Simulation summary

Formula  Symmetry  Case  experimental value  Method  Remark  Result
GeSi5  P-3m1  +2% uniaxial strain along [0001], other dimensions held  -  DFT (r2SCAN)  -  electron effective mass 0.27 electron masses
C26H12Se8  P-1  on the lattice of C26H12S8  -  PBEsol+D3(BJ)  -  hole mass (harmonic mean over directions) 0.828 m_e
TiTa2NiAl8  Fmmm  Fmmm order with 80% unlike pairs  -  DFT (r2SCAN)  -  formation energy -0.28 eV per atom
HgAsP  R3m  -  -  HISS+SOC  doubtful: it relaxed to a cell whose proportions differ from the given one's by over 8%  volume 25.9 Å³ per atom
cotunnite (PbCl2)  Pnma  +2.25% shear strain between [010] and [100]  PbCl2 (Pnma): band gap 4.86 eV (probably a direct gap, at an unstated temperature, from optical spectra, on microcrystals embedded in NaCl)  DSH  -  calculated smallest direct gap 5.800 eV
C7H3F2As  P21/m  at 4 GPa  -  HSE12s  -  electron effective mass 1.79 electron masses
LiGaC4N4  P-43m  -  -  hybrid DFT (HSE06)  -  lowest optical phonon at the zone centre (negative if imaginary) 59.75 cm⁻¹
Ba2LuBiO6  Fm-3m  -  -  hybrid DFT (HSE06)  -  calculated smallest direct gap 3.599 eV; energy relative to the R-3 structure 5.01 meV/atom